Calculated properties

We ran HSE12s on a neutral vacant Sr site (Va_{Sr}) in Ga6Au3Sr2 (space group P31m, No. 157) (33-atom cell) and found that its average DOS within approximately ±0.4 eV of the Fermi level is 0.362 states/eV per atom.
When Cd substituting for Sb in LaSn2Sb (space group P4/mmm) (1 in 8) is calculated with DFT (PBEsol), the average DOS within approximately ±0.4 eV of the Fermi level is 0.602 states/eV per atom.
We ran DFT (LDA) on GaYLa2N (space group P4/mmm, No. 123) and found that its average DOS within approximately ±0.4 eV of the Fermi level is 0.504 states/eV per atom.
We ran DFT (r2SCAN) on Zn4La2Ge2CN (space group C2/m, No. 12) and found that its average DOS within approximately ±0.4 eV of the Fermi level is 0.251 states/eV per atom and its formation energy referenced to the Cmcm phases of LaZn2GeN and LaZn2GeC is -8.856 meV per atom.
We ran LAK on a neutral vacant W site (Va_{W}) (next to 4 Ta and 4 W) in MoW2Ta (space group Pmmm, No. 47) (32-atom cell) and found that its average DOS within approximately ±0.4 eV of the Fermi level is 0.546 states/eV per atom.
When Ti-site Zn (Zn_{Ti}) in CdI2-type titanium ditelluride (1 in 9) is calculated with r2SCAN+D3(BJ), the average DOS within approximately ±0.4 eV of the Fermi level is 0.433 states/eV per atom.
We ran hybrid DFT (HSE06) on Cu2Sb-type manganese aluminum germanide and found that its average DOS within approximately ±0.4 eV of the Fermi level is 0.319 states/eV per atom, its spin polarization near the Fermi level is -33.46 % and its largest local magnetic moment (spin contribution) is 3.352 Bohr magnetons. Experimentally, it has an ordered moment of 1.4 μB (powder, for Mn, neutron diffraction).
When neutral antisite La on the Zr sublattice (La_{Zr}) in TaZrLaN3 (space group P21/m, No. 11) (24-atom cell) is calculated with r2SCAN+SOC, the average DOS within approximately ±0.4 eV of the Fermi level is 0.305 states/eV per atom.
We ran DFT (PBEsol) on a neutral vacant W site (Va_{W}) (site 3 of 3) in Ru3W3NbTa5 (space group Pm, No. 6) (24-atom cell) (remark: doubtful: the average over energy may be far from the value at the Fermi level itself, and can even change the other way) and found that its average DOS within approximately ±0.4 eV of the Fermi level is 0.512 states/eV per atom.
When Cu substituting for Pt (next to 2 B) in UPt4B (space group P6/mmm) (12.5% Cu) is calculated with AM05, the average DOS within approximately ±0.4 eV of the Fermi level is 1.501 states/eV per atom, the spin polarization near the Fermi level is 72.16 %, the total spin moment per cell is 4.134 Bohr magnetons and the largest local magnetic moment (spin contribution) is 2.072 Bohr magnetons.
We ran DFT (LDA) on Zr-site Re (Re_{Zr}) in rock-salt zirconium nitride (space group Fm-3m, No. 225) (1 in 16) and found that its average DOS within approximately ±0.4 eV of the Fermi level is 0.352 states/eV per atom.
We ran DFT (r2SCAN) on BaAs3 (space group C2/m, No. 12) and found that its average DOS within approximately ±0.4 eV of the Fermi level is 0.095 states/eV per atom.
We ran DFT (PBEsol) on Al7Cu4Co3 (space group P4/mmm, No. 123) (remark: doubtful) and found that its average DOS within approximately ±0.4 eV of the Fermi level is 0.348 states/eV per atom.
We ran DFT (r2SCAN) on GaPd2Mg (space group P4/mmm, No. 123) (remark: doubtful) and found that its average DOS within approximately ±0.4 eV of the Fermi level is 0.344 states/eV per atom.
We ran hybrid DFT (HSE06) on W-site Hf (Hf_{W}) in Mo3WTaN5 (space group P3m1, No. 156) (1 in 4) (remark: doubtful: the cell isn't fully relaxed) and found that its average DOS within approximately ±0.4 eV of the Fermi level is 0.308 states/eV per atom.
When Cu4La2As3 (space group I-4m2, No. 119) is calculated with hybrid DFT (HSE06), the average DOS within approximately ±0.4 eV of the Fermi level is 0.334 states/eV per atom.
We ran vdW-DF3-opt2 on TaZr2HfSe8 (space group P2/m, No. 10) and found that its average DOS within approximately ±0.4 eV of the Fermi level is 0.313 states/eV per atom.
We ran PBEsol+U on Nb-site Si (Si_{Nb}) in niobium monoxide (NbO) (space group Pm-3m, No. 221) (1 in 12) and found that its average DOS within approximately ±0.4 eV of the Fermi level is 0.377 states/eV per atom.
When Ni substituting for Fe (site 4 of 4) in NbMo3Fe8 (space group P3m1) (1 in 24) is calculated with hybrid DFT (HSE06), the average DOS within approximately ±0.4 eV of the Fermi level is 0.425 states/eV per atom, the spin polarization near the Fermi level is 8.07 %, the total spin moment per cell is 65.56 Bohr magnetons and the largest local magnetic moment (spin contribution) is 3.005 Bohr magnetons.
We ran WC on a neutral Fe-on-Pt antisite (next to 11 Fe and 1 Mn) in MnFe8Pt2Pd (space group Pm) (24-atom cell) (remark: not the ground state) and found that its average DOS within approximately ±0.4 eV of the Fermi level is 1.016 states/eV per atom, its spin polarization near the Fermi level is -38.69 %, its total spin moment per cell is 53.8 Bohr magnetons and its largest local magnetic moment (spin contribution) is 3.289 Bohr magnetons.
We ran hybrid DFT (HSE06) on Li-site Ni (Ni_{Li}) in beta-PbLi (space group Pm-3m, No. 221) (25% Ni) and found that its average DOS within approximately ±0.4 eV of the Fermi level is 0.332 states/eV per atom.
When Hf2As (space group I4/mmm, No. 139) is calculated with DFT (PBEsol), the average DOS within approximately ±0.4 eV of the Fermi level is 0.543 states/eV per atom.
When Rh2NiAl (space group P4/mmm) is calculated with DFT (r2SCAN) (remark: doubtful: the average over energy may be far from the value at the Fermi level itself, and can even change the other way), the average DOS within approximately ±0.4 eV of the Fermi level is 0.881 states/eV per atom.
We ran DFT (r2SCAN) on N-site B (B_{N}) (next to 4 Cr, 1 Ti and 1 Zr) in ZrTiCrN3 (space group I4mm, No. 107) (1 in 15) and found that its average DOS within approximately ±0.4 eV of the Fermi level is 0.330 states/eV per atom, its spin polarization near the Fermi level is -0.82 %, its total spin moment per cell is 10.78 Bohr magnetons and its largest local magnetic moment (spin contribution) is 2.769 Bohr magnetons.